Computed values

Calculations on orthorhombic La₃AlGa₃ (Imm2) with SG4 yield a volume of 25.5 Å³ per atom.

Calculations on rhombohedral Sr₂SiGeH₁₂ (R3̄m) with PET-OMAD-S (machine-learned potential) yield a volume of 9.8 Å³ per atom.

Calculations on tetragonal Cs₂NaLiTe₂ (P4̄m2) with r2SCAN yield a volume of 38.4 Å³ per atom.

With PET-OMat-S (machine-learned potential), we obtain for tetragonal Ni₈Pd₂Al₅Ga (I4/mmm) a volume of 12.3 Å³ per atom.

With MACE-MPA-0 (machine-learned potential), we obtain for tetragonal Ti₂AgAuZn₄ (P4/mmm) a volume of 16.1 Å³ per atom.

With PBEsol, we obtain for orthorhombic W₂Al₃Ge (Amm2) a volume of 15.0 Å³ per atom.

With r2SCAN, we obtain for Ba3Pb2Nb4O15 (P3m1) a volume of 14.1 Å³ per atom.

With PBEsol, we obtain for monoclinic Mg₃ScAlSiO₈ (Cm) a volume of 10.4 Å³ per atom.

With r²SCAN+rVV10, we obtain for orthorhombic V₃CrRh₂₀ (Fmm2) a volume of 13.4 Å³ per atom.

With PBEsol, we obtain for Ga (Cmcm) a volume of 17.9 Å³ per atom. In the lab, Ga (Cmcm) shows a volume of 18.68 Å³/atom (257 K, diffraction).

With r2SCAN, we obtain for cubic Mn₂FeGe (F4̄3m) (remark: doubtful) a volume of 12.6 Å³ per atom.

With PBEsol, we obtain for ZrW2CrMo2N6 (P312) a volume of 9.9 Å³ per atom.